DFT results

Calculations on a sheet of WSe2 (+4% biaxial strain in its plane) with DFT (PBE) yield an E(ε) − E(0) of 41.56 meV/atom and a mean normal membrane stress (tension positive) of 4.853 N/m.

With hybrid DFT (HSE06), we obtain for Ba3NBi in P63/mmc a calculated band-gap energy of 1.2 eV.

With rSCAN, we obtain for monoclinic Ni3CoGe2Si2 in Pm ((001)-plane biaxial strain: -2.25%) an electronic density of states near the Fermi level (within about 0.2 eV) of 0.298 states/eV per atom.

With PET-OMat-S (machine-learned potential), we obtain for WRuN2 in Cc a formation enthalpy of 0.1 eV per atom.

With hybrid DFT (HSE06), we obtain for a 2D sheet of CrVI6 a magnetic moment of 0.6 Bohr magnetons per atom.

Calculations on trigonal VGe2Sb in P3m1 (under 4 GPa pressure) with DFT (LDA) yield an electronic density of states near the Fermi level (within about 0.4 eV) of 0.702 states/eV per atom.

With PET-OMat-S (machine-learned potential), we obtain for orthorhombic SnCu2Ag in Pmmn a formation enthalpy of 0.0 eV per atom.

Calculations on tetragonal Hg2STe in P-4m2 ((001)-plane biaxial strain: -0.5%) with MACE-MPA-0 (machine-learned potential) yield an average volume per atom of 32 Å^3/atom.

With CHGNet 0.3.0 (machine-learned potential), we obtain for trigonal V2CN in P-3m1 (+1% uniaxial deformation along [0001]) an E(ε) − E(0) of 1.022 meV/atom and a uniaxial normal stress (compression negative) of 3.786 GPa.

Calculations on CaGeMoO6 in P312 with DFT (PBE) yield a formation enthalpy of -2.1 eV per atom.

With PET-OMat-S (machine-learned potential), we obtain for Ga2AlPSb2 in P3m1 a formation enthalpy of -0.2 eV per atom.

Calculations on alpha-GeSe with GW (G0W0 from PBE) yield a calculated minimum direct band gap of 1.267 eV. Experiment gives GeSe (Pnma) a smallest direct gap of 1.15 eV (single crystal, room-temperature absorption).

With PBE+D3, we obtain for rhombohedral Ga2In3P4As in R3m (under 8 GPa pressure) a hole conductivity effective mass (directional harmonic mean) of 0.175 mₑ.

With RPBE, we obtain for monoclinic In2S2Se in Cc (remark: doubtful: it includes the strain energy of another functional's geometry) a formation enthalpy of -0.5 eV per atom.

With DFT (PBE), we obtain for trigonal ScInCu2O4 in P-3m1 (in the unit cell of Cu2InAlO4) a lowest ω_opt(Γ) (< 0 if imaginary) of 29.34 1/cm.

Calculations on tetragonal YNaAsBr in P4/mmm (under biaxial strain of -3% in the (001) plane, other dimensions fixed) with DFT (LDA) (remark: doubtful) yield an electronic density of states near the Fermi level (within about 0.2 eV) of 0.040 states/eV per atom.

Calculations on orthorhombic InB5N4P2 in Amm2 with r2SCAN+D3(BJ) yield a formation enthalpy of 0.1 eV per atom.

With PBE0@PBE, we obtain for thenardite (Na2SO4) in Fddd a calculated band-gap energy of 7.6 eV.

Calculations on Ba2BiSbO6 in R-3 (-1.6% biaxial strain in the (10-10) plane) with MACE-MPA-0 (machine-learned potential) yield a lowest ω_opt(Γ) (< 0 if imaginary) of 54.49 1/cm.

With rSCAN, we obtain for orthorhombic In3NPAs in Imm2 (remark: doubtful: it includes the strain energy of another functional's geometry) a formation enthalpy of -0.1 eV per atom.

Calculations on MnSe2O6 in P21/c (+3% uniaxial strain along [001]) with LAK yield a hole conductivity effective mass (directional harmonic mean) of 2.562 mₑ and a maximum spin magnetic moment on a single atom of 2.894 μ_B.

With PET-OMat-S (machine-learned potential), we obtain for hexagonal Mo3WN4 in P-6m2 a B0 of 361 GPa.

With DFT (PBEsol), we obtain for cubic Ag4Pt in Im-3m an electronic density of states near the Fermi level (within about 0.2 eV) of 0.266 states/eV per atom.

Calculations on trigonal Cd5ZnTe6 in P31m with PBE+D3(BJ) yield a calculated band-gap energy of 0.7 eV.